Calculated properties

Compound; Space group; Case; Method; Atomic volume [Å³/atom]; experiment
MgZn5O6; P31m; (10-10)-plane biaxial strain: +1%; PET-OMAD-S (machine-learned potential); 12; -
ordered GaP0.25As0.75; Cm; -; r²SCAN; 22; -
Cd2HgSe3; Imm2; -; PBEsol+D3(BJ); 27; -
Zn3SeTe2; C2221; -; PBEsol; 26; -
CeTe; Fm-3m; +0.75% biaxial strain in the (001) plane; PBEsol; 31; unstrained CeTe (Fm-3m): volume 31.95 Å³/atom (diffraction)
sulvanite-type Cu3TaSe4; P-43m; -; PBE; 24; -
ordered Ca3Sn0.5Ge0.5O; P4/mmm; (001)-plane biaxial strain: +1.2%; PBE+D3(BJ); 22; -
Zr4Cu4HgGe; Cmmm; +1% biaxial strain in the (010) plane; PBEsol; 17; -